Crystal & Symmetry & System & experiment & Theory & Volume [Å³ per atom] \\
\hline
rock-salt VN & Fm$\bar{3}$m, No. 225 & - & volume 8.82 Å³/atom (293 K, diffraction) & GFN1-xTB (tight binding) & 8 \\
TiV$_{2}$NbO$_{8}$ & Cmmm, No. 65 & biaxially strained by +2.4% in the (100) plane & - & r²SCAN & 11 \\
Ba$_{2}$SnTiO$_{6}$ & P4mm, No. 99 & P4mm starting geometry & - & r²SCAN & 14 \\
ScBa$_{2}$NbO$_{6}$ & P4/mmm, No. 123 & - & - & PBEsol & 14 \\
Ni3S4 & Fd-3m & -1.6% biaxial strain in the (001) plane & unstrained Ni3S4 (Fd-3m): volume 15.10 Å³/atom (diffraction) & SevenNet-l3i5 (machine-learned potential) & 15 \\
AlCu & P6$_{3}$/mmc, No. 194 & - & AlCu (C2/m): volume 14.03 Å³/atom (diffraction) & PW91 & 16 \\
Sn3Sb4 & I-43d & at 3 GPa & - & PBEsol & 26 \\
YAl$_{2}$BN$_{4}$ & Amm2, No. 38 & - & - & PBE+D3(BJ) & 14 \\
InSc$_{3}$O$_{6}$ & Cm, No. 8 & - & - & vdW-DF2 & 13 \\
GaInO$_{3}$ & R3c, No. 161 & - & GaInO3 (P63/mmc): volume 11.42 Å³/atom (diffraction) & WC & 11 \\
InGa$_{5}$N$_{6}$ & Cm, No. 8 & +2% strain applied along the [001] axis & - & PBEsol & 12 \\
Ga$_{6}$P$_{3}$As$_{2}$Sb & P1, No. 1 & - & - & PBEsol+D3 & 22 \\
BaPbO$_{2}$S & P4/mmm, No. 123 & under 10 GPa & - & LDA & 17 \\
Zn$_{5}$S$_{3}$SeTe & Imm2, No. 44 & biaxially strained by -1% in the (001) plane & - & PET-OMAD-S (machine-learned potential) & 21 \\
InBN$_{2}$ & P$\bar{6}$m2, No. 187 & - & - & LDA & 11 \\
Ga$_{4}$SeTe$_{5}$ & R$\bar{3}$m, No. 166 & - & - & rev-vdW-DF2 & 26 \\